Calculations on In2Ga4AlP7 [Imm2] with GGA-PBEsol yield a mean atomic volume of 21.6 Å³ per atom. Calculations on ordered chalcopyrite ZnSnP2 with MACE-MPA-0 (machine-learned potential) yield a mean atomic volume of 23.4 Å³ per atom. Calculations on ZrPbGeSiO8 [P2] with GGA-PBE yield a mean atomic volume of 11.1 Å³ per atom. With GGA-PBE, we obtain for W2Mo8Ru4Co [P4_2/mnm] a mean atomic volume of 15.0 Å³ per atom. Experiment gives LaNi5 (P6/mmm) a volume of 14.46 Å³/atom (diffraction). Calculations on CaCu5-type LaNi5 with SevenNet-0 (machine-learned potential) yield a mean atomic volume of 14.2 Å³ per atom. As measured, ScRu (Pm-3m) has a volume of 16.43 Å³/atom (diffraction). Calculations on B2 ScRu [Pm-3m] with GGA-PBE yield a mean atomic volume of 16.5 Å³ per atom. With rigid-ion Morse (force field), we obtain for ordered Ge0.25Si0.75O2 [C2/m] (+1% uniaxial strain along [001]) a mean atomic volume of 8.7 Å³ per atom. Calculations on AuInSn [Cm] (+3% biaxial strain in the (001) plane) with r²SCAN yield a mean atomic volume of 25.1 Å³ per atom. Calculations on ordered Al0.75In0.25N [I4/mmm] (+1.2% uniaxial strain along [001]) with GGA-PBEsol yield a mean atomic volume of 9.6 Å³ per atom. With GGA-PBEsol, we obtain for Ni3CuAl4 [P4/mmm] (-1.5% uniaxial strain along [001]) a mean atomic volume of 11.9 Å³ per atom. In experiments on TiO2 (P42/mnm), the volume is 10.38 Å³/atom (diffraction). Calculations on TiO2 [P3_221] with rigid-ion Morse (force field) yield a mean atomic volume of 19.2 Å³ per atom. Calculations on Co3NiSi8 [C2/m] (-1% biaxial strain in the (001) plane) with GGA-PBE yield a mean atomic volume of 12.8 Å³ per atom. With LDA, we obtain for NiClI [R3m] (at 4 GPa) (remark: doubtful) a mean atomic volume of 19.5 Å³ per atom. In the lab, unstrained K2Te (Fm-3m) shows a volume of 46.50 Å³/atom (diffraction). With MACE-MPA-0 (machine-learned potential), we obtain for antifluorite K2Te (+0.5% biaxial strain in the (110) plane) a mean atomic volume of 46.7 Å³ per atom. In the lab, GaAs (F-43m) shows a volume of 22.59 Å³/atom (diffraction). Calculations on WZ GaAs with r²SCAN yield a mean atomic volume of 22.9 Å³ per atom. With GGA-PBEsol, we obtain for ScIn2GaO6 [R3] (+1.5% biaxial strain in the (0001) plane) a mean atomic volume of 11.9 Å³ per atom. Calculations on CaMnSSe [Cm] (+1.6% uniaxial strain along [100]) with GGA-PBEsol yield a mean atomic volume of 20.7 Å³ per atom. Calculations on orthorhombic MgGeN2 [Pna21] (+3% biaxial strain in the (100) plane) with PET-MAD-S 1.6 (machine-learned potential) yield a mean atomic volume of 12.2 Å³ per atom. With GGA-PBEsol, we obtain for Co6ZrSiGe5 [P-6m2] (+1% uniaxial strain along [1-100]) a mean atomic volume of 12.7 Å³ per atom. With SevenNet-0 (machine-learned potential), we obtain for GeBi2SeTe3 [Imm2] a mean atomic volume of 33.9 Å³ per atom. With r²SCAN, we obtain for In2Al3B3N8 [Pm] a mean atomic volume of 9.7 Å³ per atom. Calculations on ordered Sn0.5Ge0.5O2 [Pnc2] with rigid-ion Morse (force field) yield a mean atomic volume of 10.6 Å³ per atom. Calculations on ordered Ta0.5Nb0.5Al3 [Cmmm] with GGA-PBEsol yield a mean atomic volume of 15.6 Å³ per atom. Calculations on HfWO5 [I4mm] with LDA yield a mean atomic volume of 18.7 Å³ per atom.